Computed values

* La6WO12 (space group R-3), Co on W's site: r2SCAN with HSE06 band edges (remark: further charges may be stable) (+/2+) charge transition level above the VBM 0.98 eV, (+/2+) charge transition level below the CBM 3.59 eV, (-/+) charge transition level above the VBM 1.24 eV, (-/+) charge transition level below the CBM 3.33 eV, (2-/-) charge transition level above the VBM 1.76 eV, (2-/-) charge transition level below the CBM 2.80 eV
* AlCFe3 (11-20) surface (space group R-3m), terminated by 2 Fe, with FeAlC beneath: r²SCAN vacuum work function 4.05 eV
* GeTh2 (101) surface (space group I4/mcm), Th-terminated, with Ge beneath: r²SCAN vacuum work function 2.97 eV
* InLa3O6 (space group Cmc2_1): r²SCAN distance between the nearest indium and oxygen atoms 2.03 Å, distance between the nearest lanthanum and oxygen atoms 2.37 Å
* BaLa2ZnO5 (space group I4/mcm), Eu on La's site: r2SCAN with HSE06 band edges number of singly occupied orbitals in the 0 charge state 6, number of singly occupied orbitals in the -1 charge state 7
* O3Y2 (space group Ia-3), oxygen-vacancy-assisted migration of oxygen-site sulfur, bixbyite, 2+ charge state: HSE E_mig for 3D diffusion 2.77 eV
* Ga2Ge2O8Sr (space group P2_1/c), germanium monovacancy (VGe), on the 4e position, fractional coordinates 0.44, 0.7, 0.06: r2SCAN with HSE06 band edges (remark: further charges may be stable) (2+/3+) charge transition level above the VBM 0.92 eV, (2+/3+) charge transition level below the CBM 4.22 eV, (+/2+) charge transition level above the VBM 0.96 eV, (+/2+) charge transition level below the CBM 4.18 eV, (0/+) charge transition level above the VBM 1.94 eV, (0/+) charge transition level below the CBM 3.21 eV
* Y2MgSi2 (space group P4/mbm), (110) surface, ending in half a plane of Mg over Y: r²SCAN outward relaxation of surface Mg atoms relative to the slab center -0.10 Å
* BeCdSe2 (space group Pna2_1), lithium-for-beryllium substitution (LiBe): r2SCAN with HSE06 band edges (remark: further charges may be stable) 0–0 transition energy for electron capture starting from charge state 0 2.33 eV, E_rel (e⁻ capture at q = 0) 0.46 eV, mean phonon energy of the q → q − 1 electron-capture transition with q = 0 34 meV, Huang–Rhys factor (lower bound) for electron capture in the 0 charge state 13.5, classical barrier for nonradiative electron capture in the 0 charge state 1.94 eV, peak emission energy E_em for electron capture at charge 0 (if radiative) 1.88 eV
* BaH2Ni3O10V2 (01-15) surface (space group R-3m), terminated by half a plane of Ni, with 2 O and O beneath, from the bulk band edges: r2SCAN+U EA 3.21 eV
* N4P2Zn (02-21) surface (space group R-3), P-terminated, with N, P and ZnN3 beneath, from the bulk band edges: r²SCAN ionization potential (IP) 6.65 eV
* CuLuS3Sr (space group Cmcm), fluorine-for-sulfur substitution (FS), 8f site at (0, 0.37, 0.56): r2SCAN with HSE06 band edges (0/+) charge transition level above the VBM 2.23 eV, (0/+) charge transition level below the CBM 0.04 eV
* GaMnNi2 (001) surface (space group I4/mmm), terminated by half a plane of MnGa, with 2 Ni beneath: r²SCAN scalar surface stress ½ Tr f (positive if tensile) 1.8 N/m
* GaSe (space group P-6m2), electron self-trapping: r2SCAN+rVV10 (remark: no self-trapped carrier was found) energy gain upon self-trapping 0.00 eV
* AgScCr2O8·2H2O (space group P-1), (010) surface, ending in H over half a plane of O2H2 and O, from the bulk band edges: HSE EA 4.21 eV
* Cl7Mo3Se (space group P3m1): r2SCAN+U+rVV10 (remark: One compound that might be among its lowest competing phases, Mo15Se19 (from the Materials Project, space group P6_3/m, with 68 atoms in its primitive cell), went uncalculated, so the energy above the hull may be too low) formation energy relative to the convex hull 15 meV/atom
* GeHf3O8 (112) surface (space group I-42m), terminated by 2 O, with O beneath, from the bulk band edges: r²SCAN EA 2.62 eV
* zircon-type HfO4Si, phosphorus-for-silicon substitution (PSi), optimal growth conditions for forming the defect: r2SCAN with HSE06 band edges (remark: further charges may be stable) defect formation energy at the valence band maximum (q = +1) -3.89 eV, defect formation energy at the valence band maximum (q = -1) 7.35 eV
* As2Cu4K (10-11) surface (space group R-3m), Cu-terminated, with Cu beneath and, on the other side, As-terminated, with Cu beneath: r²SCAN surface energy γ̄ (mean of top and bottom surfaces) 0.89 J/m2, average tensile surface stress (τ_11 + τ_22)/2 0.0 N/m
* B4Mg (101) surface (space group Pnma), B-terminated, with Mg beneath: r²SCAN surface energy σ 2.10 J/m2
* Ag2SnTe3 (010) surface (space group Imm2), AgTe-terminated, with SnTe beneath: r2SCAN+rVV10 surface energy σ 0.32 J/m2
* Cu2CdGeSe3S (space group Cm), (010) surface, ending in CuSe over CuSe, from the bulk band edges: HSE EA 5.13 eV
* CdMg2Te5Zn2 (001) surface (space group I-4m2), terminated by half a plane of Cd, with Te beneath, from the bulk band edges: HSE ionization potential (IP) 5.54 eV
* Sr2InTaO6 (space group P21/c), Ni on Ta's site: r2SCAN with HSE06 band edges emission FWHM at 300 K for hole capture in charge state -3 0.63 eV